Simulation summary

Crystal	Space group	Case	Functional	Remark	Result	experimental value
Cd$_{2}$SSe	Pmn2$_{1}$	-	rVV10	-	theoretical smallest direct gap 0.469 eV	-
MnS	R-3m	-	LAK	-	largest spin moment on one atom 4.391 μB	MnS (α, Fm-3m): ordered moment 5 μB (for Mn, low temperature, neutron diffraction)
Ga$_{2}$PAs	P3m1	-	r²SCAN+D3(BJ)	-	theoretical widest gap near the Fermi level 1.101 eV; theoretical gap between filled and empty levels 1.101 eV	Ga2PAs (alloy, F-43m): band gap 2.0 eV (300 K)
Zr$_{2}$SrBaO$_{6}$(100)	I-42m	8.8 Å slab	MACE-MPA-0+D3(BJ) (machine-learned potential)	-	surface energy 1.35 J/m²	-
tantalum pentoxide	Cmmm	-	DFT (PBEsol)	doubtful: it includes the strain energy of another functional's geometry	energy of formation -2.90 eV per atom	Ta2O5 (β): formation enthalpy -489 kcal/mol (powder, 298.15 K, combustion bomb calorimetry)
BiSbSe$_{3}$	R3m	freestanding sheet, 2-layer stack	HSEsol	-	theoretical smallest direct gap 0.696 eV	-
Al$_{5}$BN$_{4}$P$_{2}$	P3m1	neutral B$_{\mathrm{i}}$ defect, 36-atom supercell, referenced to the pure elements	DFT (PBE)	doubtful: it includes the strain energy of another functional's geometry	defect formation energy 0.88 eV	-
baddeleyite-type titanium dioxide(001)	-	9.9 Å slab	DFT (PBEsol)	-	electron affinity 4.95 eV	TiO2 (rutile, P42/mnm): electron affinity 4 eV (single crystal, vacuum-reduced n-type, derived using Au work function 4.9 eV, Au Schottky barrier height)
strontium sulfide	-	(001)-oriented film, thickness ≈ 9 Å	DFT (r2SCAN)	-	theoretical band gap 2.88 eV	-
zinc-blende GaP	F-43m	neutral Ga-on-P antisite, 32-atom cell	DFT (PBEsol)	doubtful: the moment doesn't fit the electron count, so bands are partly filled on this k-mesh	net spin moment of the cell 0.887 μB; largest spin moment on one atom 0.141 μB	-
argutite (germanium dioxide)	-	(100)-oriented surface, 8.9 Å slab	MACE-MPA-0 (machine-learned potential)	-	surface energy 0.90 J/m²	-
WZnCaSrO$_{6}$	Pc	-	PET-OMAD-S (machine-learned potential)	-	volume 12.0 Å³ per atom	-
Zr$_{3}$HfSi$_{3}$Ge	Pm	-	DFT (r2SCAN)	-	volume 17.8 Å³ per atom	-
half-Heusler NiTiSi(110)	-	7.9 Å slab	DFT (PBE)	-	mean distance to the nearest neighbour 2.339 Å; distance between the film's outermost nuclei 5.901 Å; shortest distance between two atoms 2.304 Å	-
CoNi4	C2/m	-	WC	-	density of states within about 0.2 eV of the Fermi level 1.281 states/eV per atom; spin polarisation near the Fermi level -75.42 %; largest spin moment on one atom 1.701 μB	-
Au$_{4}$N$_{3}$Cl$_{3}$	C2	-	DFT (PBE)	-	lattice constant a 11.56 Å; lattice constant b 5.132 Å; lattice constant c 8.138 Å; density 7.958 g/cm³; mean distance to the nearest neighbour 2.144 Å; β of the conventional cell 126.0 °	-
Ni$_{2}$GeSi(100)	P2$_{1}$	4.6 Å slab	DFT (r2SCAN)	-	surface energy 0.72 J/m²	-
beta-vanadium pentoxide	P2$_{1}$/m	freestanding sheet, 2-layer stack	r²SCAN+rVV10	-	electron affinity 7.41 eV	V2O5 (Pmmn): electron affinity 6.46 eV
tin disulfide(110)	Pa-3	4.5 Å slab	DFT (PBE)	-	surface energy -0.12 J/m²	-
SnCs$_{2}$Br$_{2}$I$_{4}$(110)	Imm2	13.7 Å slab	DFT (PBE)	-	ionization potential 5.79 eV	-
NbSeTe	P-3m1	freestanding sheet, 5-layer stack	DFT (r2SCAN)	-	theoretical band gap 0.00 eV	-
PbTi$_{3}$	P6$_{3}$/mmc	Mg$_{\mathrm{Pb}}$ defect, 16.7% Mg-doped, under +1.2% (0001) epitaxial strain	r²SCAN+rVV10	-	density of states within about 0.4 eV of the Fermi level 1.121 states/eV per atom	-
InSc$_{2}$YN$_{4}$(100)	I4/mmm	11.6 Å slab	hybrid DFT (HSE06)	-	ionization potential 4.30 eV	-
m-hafnium oxide(010)	-	7.7 Å slab	HSE06@PBE	-	ionization potential 4.91 eV	-